Computed values

Task: estimate the r2SCAN result for NbMo2S4 (C2/m).
Answer: theoretical band gap 0.00 eV

Q: What does optB88-vdW give for Mo1 Re1 S2 Te2 (Cm, no. 8) (+2.4% shear strain between [001] and [010])?
A: The theoretical band gap is 0.00 eV.

Q: What does PBEsol give for Mg6 O8 Sn1 (Fm3̄m, no. 225) (+1.5% biaxial strain in the (001) plane)?
A: The energy relative to the unstrained cell is 3.194 meV/atom and the mean in-plane stress, positive in tension is 3.434 GPa.

Q: What does HSE06+D3 give for alpha-CF₄ (at 4 GPa) (remark: doubtful: the pseudopotential, basis or grid may have caused an error)?
A: The lattice constant a is 7.951 Å, the lattice constant b is 3.931 Å, the lattice constant c is 7.641 Å, the density is 2.788 g/cm³ and the change in volume is -20.68 %.
Experiment gives CF4 (C2/c) a = 8.435, b = 4.32, c = 8.48 Å (diffraction, on the paper's own axes).

Task: estimate the HSE06 result for A15 Nb₃In.
Answer: density of states within about 0.2 eV of the Fermi level 1.036 states/eV per atom

Task: estimate the PBEsol result for ordered In₀.₄Al₀.₆N (C2/m, no. 12) (+2% biaxial strain in the (001) plane, other dimensions held).
Answer: hole mass (harmonic mean over directions) 0.584 m_e, energy relative to the unstrained cell 12.07 meV/atom and mean in-plane stress, positive in tension 9.359 GPa

Task: estimate the r2SCAN result for Y6Ru4ZnCd (P4/mmm).
Answer: volume 21.2 Å³ per atom

Q: What does OFR2 give for Al4 Mn1 Ru5 (P4/mmm, no. 123)?
A: The theoretical band gap is 0.00 eV.

Q: What does r2SCAN give for Hg1 Pb1 Te2 (P4/mmm, no. 123)?
A: The lattice constant a is 4.283 Å, the lattice constant c is 13.73 Å, the density is 8.742 g/cm³ and the mean distance to the nearest neighbour is 3.152 Å.

Task: estimate the HSE06 result for Bi2 Sb1 Sc1 Te6 (Pm, no. 6).
Answer: theoretical smallest direct gap 1.183 eV

Q: What does LDA give for K3 Na1 S2 Se2 Zr1 (Cmm2, no. 35)?
A: The theoretical band gap is 2.54 eV.

Q: What does PBEsol give for Al1 As7 Ga2 In5 P1 (Pm, no. 6) (-4.5% biaxial strain in the (100) plane)?
A: The volume is 24.4 Å³ per atom.

Q: What does PBEsol give for Pd1 Si1 W1 (Pnma, no. 62)?
A: The elastic Debye temperature is 311.7 K.

Task: estimate the MACE-MPA-0 (machine-learned potential) result for C4 Ta1 W2 Zr1 (C2/m, no. 12).
Answer: formation energy -0.35 eV per atom

Q: What does HSE12 give for YbPdAs (P-62m) (at 6 GPa) (remark: doubtful: the pseudopotential, basis or grid may have caused an error)?
A: The density of states within about 0.2 eV of the Fermi level is 0.298 states/eV per atom.

Task: estimate the r2SCAN result for X2-Y2SiO5 (C2/c) (+1% biaxial strain in the (001) plane).
Answer: volume 13.6 Å³ per atom
Measurements on unstrained Y2SiO5 (C2/c) find a volume of 13.32 Å³/atom (diffraction).

Q: What does PET-MAD-S 1.6 (machine-learned potential) give for Cu2 Ga2 Se1 Te3 (Fmm2, no. 42)?
A: The volume is 25.9 Å³ per atom.

Task: estimate the vdW-DF-cx result for C6 Cs2 Fe1 Mn1 N6 (Fm3̄m, no. 225) (remark: doubtful: it includes the strain energy of another functional's geometry).
Answer: formation energy -0.19 eV per atom

Q: What does r2SCAN give for Bi2 O6 U1 (P3̄m1, no. 164) (+3% biaxial strain in the (0001) plane)?
A: The lowest optical phonon at the zone centre (negative if imaginary) is 57.33 cm⁻¹, the mean electronic relative permittivity is 7.036, the long-wavelength refractive index (mean over directions) is 2.653 and the birefringence (extraordinary less ordinary index) is -0.084.

Task: estimate the r2SCAN result for Ba1 Ga2 Ir1 Pt1 (I4̄m2, no. 119).
Answer: density of states within about 0.2 eV of the Fermi level 0.380 states/eV per atom

Task: estimate the PET-OMat-S (machine-learned potential) result for In1 La3 N2 (P6₃/mmc, no. 194).
Answer: volume 23.4 Å³ per atom

Task: estimate the r2SCAN result for Nb1 O5 V1 (Cc, no. 9) (+1% uniaxial strain along [010]).
Answer: hole mass (harmonic mean over directions) 2.449 m_e, energy relative to the unstrained cell 0.466 meV/atom and uniaxial stress, positive in tension 1.576 GPa

Task: estimate the r2SCAN result for In1 Sb1 (Cmcm, no. 63) (+1% biaxial strain in the (010) plane).
Answer: volume 29.2 Å³ per atom
In the lab, unstrained In1 Sb1 (F-43m) shows a volume of 34.12 Å³/atom (diffraction).

Task: estimate the SOGGA11 result for Co3 Pt2 (P3̄m1, no. 164) (-1.5% biaxial strain in the (0001) plane).
Answer: volume 13.0 Å³ per atom